First-principles data

crystal; symmetry; case; functional; result; expt.
orthorhombic Ga4O2(BO4)(BO3); #31; -; DFT (r2SCAN); "stabilisation energy of the self-trapped hole relative to the delocalised hole 0.977 eV; self-trapped hole level depth 2.25 eV"; -
rhombohedral TaCo3; #166; -; DFT (r2SCAN); calculated band gap 0.00 eV; -
SrCr2O4; Pmmn; -; DFT (r2SCAN); bulk elastic modulus 134 GPa; -
triclinic Sr16Ge7RuO32; #1; -; r2SCANh; magnetic moment 0.04 μB per atom; -
hexagonal TmRh6Si4; #187; -; DFT (r2SCAN); mean atomic volume 14.3 Å3/atom; -
orthorhombic NiPdSi2; #31; (011) facet, no spin; DFT (r2SCAN); surface energy 1.55 J m-2; -
triclinic Ca2V2O7; #2; (001) facet; the study of adsorption in HSE06 (starting from r2SCAN's structures); HSE06 adsorption energy of OH 2.13 eV; -
Y2AsO; R-3m; -; DFT (r2SCAN); magnetic moment 0.00 μB per atom; -
Y3Mg2Cu3; P63/mcm; -; DFT (r2SCAN); formation energy from the elements -0.19 eV atom⁻¹; -
Cr15Ta16O84(SO4); R3m; -; r2SCAN+rVV10; "calculated density 5.08 g/cm3; decomposition energy ΔEd (compound minus competing phases) 1 meV/atom; atomization energy per atom 6.06 eV atom⁻¹"; -
monoclinic Sr4Ge2O; #11; -; DFT (r2SCAN); "calculated density 3.99 g/cm3; decomposition energy ΔEd (compound minus competing phases) 147 meV/atom; atomization energy per atom 3.74 eV atom⁻¹; density of states at the Fermi energy 0.11 per eV per atom"; -
monoclinic AgMnP2S6; #5; -; hybrid DFT (HSE06); calculated band gap 0.45 eV; -
triclinic Ba3Bi2RuO9; #2; bands: r2scan, kelvin: 600; r2SCAN+DMFT on the frontier bands at 600 K; instantaneous m_loc along one axis (DMFT, frontier bands) 2.99 μB; -
Co(H2PO2)Cl·H2O; Pbca; -; DFT (r2SCAN); bulk elastic modulus 21 GPa; -
tetragonal Zr4CuGe; #97; (103) facet; DFT (r2SCAN); surface energy 1.95 J m-2; -
monoclinic Mg3Te2Se; #9; -; DD-r2SCANH with spin-orbit coupling; DD-r2SCANH minimum direct gap minus fundamental gap 0.00 eV; -
rhombohedral Zr3O; #155; N interstitial defect; DFT (r2SCAN); "binding energy for single-N insertion 3.89 eV; lattice volume expansion due to a single nitrogen interstitial 0.2 Å^3; change in total magnetic moment of the cell on adding one N atom 0.00 μB"; -
hexagonal Sc5Ge3N; #193; -; DFT (r2SCAN); formation energy from the elements -1.21 eV atom⁻¹; -
cubic Ta3Cu2N; #213; -; DFT (r2SCAN); calculated band gap 0.00 eV; -
tetragonal Zr5Al3; #140; -; DFT (r2SCAN); formation energy from the elements -0.43 eV atom⁻¹; formation enthalpy = -384 kJ/mol (Knudsen effusion)
Zr4NiZn; I422; (332) surface, no spin; DFT (r2SCAN); surface energy 1.75 J m-2; -
orthorhombic Dy3Ag6Sn5; #71; -; r2SCAN+rVV10; bulk elastic modulus 87 GPa; -
monoclinic Cu2HgSiTe2S2; #5; -; DFT (r2SCAN); magnetic moment 0.00 μB per atom; -
monoclinic GeSeS; #14; -; HSE06+D3; calculated band gap 2.50 eV; -